Computed values

NbLaO4 in P4/nbm, tetragonal / SevenNet-0 (machine-learned potential) / cell volume per atom: 14.3 Å^3/atom; vs lab value: NbLaO4 (C2/c): volume 13.85 Å³/atom (diffraction)
Ga3AlMg2O8 in R-3m, rhombohedral / PET-MAD-S 1.6 (machine-learned potential) / cell volume per atom: 10.1 Å^3/atom
BiInSe2 in R3m / DFT-PBEsol / cell volume per atom: 28.2 Å^3/atom
Nb3HfC4 in Cmmm, orthorhombic / HISS / cell volume per atom: 11.3 Å^3/atom
Sn4GeSe6 in C2/m, monoclinic / MACE-MPA-0 (machine-learned potential) / cell volume per atom: 27.1 Å^3/atom
chalcopyrite CdGeAs2 / DFT (LDA) / cell volume per atom: 24.3 Å^3/atom
anti-Ruddlesden-Popper Sr4Sb2O / hybrid DFT (HSE06) / cell volume per atom: 30.5 Å^3/atom
BaTeI in Immm, orthorhombic / PBEsol+D3(BJ) / cell volume per atom: 39.5 Å^3/atom
SnRuIrTi in I-4m2, tetragonal / DFT-PBEsol / cell volume per atom: 15.4 Å^3/atom
CsO in Cmce, orthorhombic, +2.25% uniaxial strain parallel to [010] / GAM / cell volume per atom: 28.5 Å^3/atom; vs lab value: unstrained CsO (Immm): volume 26.11 Å³/atom (diffraction)
CdHgO2 in P63/mmc / MACE-MPA-0 (machine-learned potential) / cell volume per atom: 17.3 Å^3/atom; vs lab value: CdHgO2 (C2/m): volume 15.04 Å³/atom (diffraction)
CdNaCsO2 in C2/m, monoclinic / DFT (r2SCAN) / cell volume per atom: 19.5 Å^3/atom
AgRb2F3 in Immm, orthorhombic / PET-MAD-S 1.6 (machine-learned potential) / cell volume per atom: 19.4 Å^3/atom
ZnHgCd2S4 in R3m, rhombohedral / Stillinger-Weber (force field) / cell volume per atom: 23.5 Å^3/atom
gamma′-PtFe3N / TPSS / cell volume per atom: 11.3 Å^3/atom
ZnHf4N2S in P-6m2, hexagonal / MACE-MPA-0 (machine-learned potential) / cell volume per atom: 15.1 Å^3/atom